{"formula": "SnPtS2Se2", "sg": "P3m1", "case": "+1.2% uniaxial strain along [1-100]", "xc": "HSE06@PBE", "calculated bandgap [eV]": 0.97}
{"formula": "SnGe3O8", "sg": "P2", "case": "+1% uniaxial strain along [001]", "xc": "PET-OMat-S (machine-learned potential)", "volume per atom [Å³/atom]": 10.3}
{"formula": "Mg5Tb5Gd4Au4", "sg": "P4/mmm", "xc": "PBE+U", "volume per atom [Å³/atom]": 26.6}
{"formula": "Ga4As3Sb", "sg": "R3m", "case": "-1.6% biaxial strain in the (0001) plane", "xc": "r2SCAN", "εzz (z normal to the (0001) plane) [%]": 0.675}
{"formula": "Mn4SeTe3", "sg": "P4mm", "case": "-0.5% biaxial strain in the (001) plane", "xc": "PBE", "calculated minimum direct energy gap [eV]": 0.680}
{"formula": "1T-TiSe2", "sg": "P-3m1", "case": "at 3 GPa", "xc": "GFN1-xTB (tight binding)", "remark": "doubtful: it relaxed to a cell whose proportions differ from the given one's by over 8%; without LO-TO splitting", "ω_max(Γ) [cm⁻¹]": 266}
{"formula": "MgAgAs-type hafnium nickel tin", "xc": "PET-OMat-S (machine-learned potential)", "volume per atom [Å³/atom]": 18.9, "measured": "volume 18.77 Å³/atom (diffraction)"}
{"formula": "Na2AgCoO3", "sg": "P-1", "xc": "PBE+U", "highest spin magnetic moment among all atomic sites [μ_B]": 2.950}
{"formula": "AlIn3O6", "sg": "R3", "xc": "SevenNet-0+D3(BJ) (machine-learned potential)", "remark": "without LO-TO splitting", "ω_max(Γ) [cm⁻¹]": 614}
{"formula": "tetragonal SrNbO3", "case": "at 2.5 GPa", "xc": "PET-OMat-S (machine-learned potential)", "volume per atom [Å³/atom]": 13.3, "measured": "SrNbO3 (Pnma) at ambient pressure: volume 13.07 Å³/atom (diffraction)"}
{"formula": "cadmium(II) bromide (CdBr2)", "case": "2D form", "xc": "PBE+D3", "average two-dimensional elastic modulus E2D [N/m]": 27.36}
{"formula": "Ti2SiGe3", "sg": "C2", "case": "-0.5% uniaxial strain along [001]", "xc": "r2SCAN", "longest Ge bond length in the first coordination shell [angstrom]": 2.880, "⟨ε⊥⟩ [%]": 0.123}
{"formula": "SrAl2ZrO6", "sg": "I-42m", "xc": "r2SCAN", "heat of formation [eV atom⁻¹]": -3.36}
{"formula": "Ga3AlP4", "sg": "Amm2", "xc": "PBEsol", "εs": 12.1}
{"formula": "YSi2TaO8", "sg": "I-4m2", "xc": "LDA", "harmonic average of the effective mass of holes over crystal directions [m0]": 2.384}
{"formula": "gallium(II) sulfide (GaS)", "case": "2D form", "xc": "PBEsol", "average two-dimensional elastic modulus E2D [N/m]": 81.57}